Simulation summary

TM gives S$_2$V (R$\bar{3}$m, #166) ((0001) in-plane biaxial strain of -0.8%) a net magnetic moment μ of 0.17 Bohr magnetons per atom.

LDA+U gives NiO (R$\bar{3}$m, #166) (uniaxially strained by -2.25% along [11$\bar{2}$0]) a net magnetic moment μ of 0.00 Bohr magnetons per atom.

r2SCAN predicts that quaternary Heusler CoMnNiSn ((001) in-plane biaxial strain of +0.5%) has a net magnetic moment μ of 1.49 Bohr magnetons per atom. When unstrained CoMnNiSn (F-43m) is measured, the saturation moment per atom is 1.2 μB (5 K, magnetisation isotherm to 50 kOe).

mBJ predicts that F$_6$Li$_2$MoNa (R$\bar{3}$, #148) (uniaxial [0001] strain of +3%, laterally clamped) has a net magnetic moment μ of 0.30 Bohr magnetons per atom.

PBEsol gives Heusler TiCo2Al (Fm-3m) (+2% uniaxial strain along [110], other dimensions held) a net magnetic moment μ of 0.25 Bohr magnetons per atom. When unstrained TiCo2Al (L2_1, Fm-3m) is measured, the saturation moment per atom is 0.175 μB.

r2SCAN predicts that Fe$_2$NiV (P4/mmm, #123) (external pressure of 2.5 GPa) (remark: doubtful) has a net magnetic moment μ of 0.70 Bohr magnetons per atom.

TM predicts that FePtRhV (Pmmm, #47) (remark: doubtful) has a net magnetic moment μ of 0.43 Bohr magnetons per atom.

r2SCAN gives AsBi$_3$Co$_4$La$_2$ (Amm2, #38) a net magnetic moment μ of 0.59 Bohr magnetons per atom.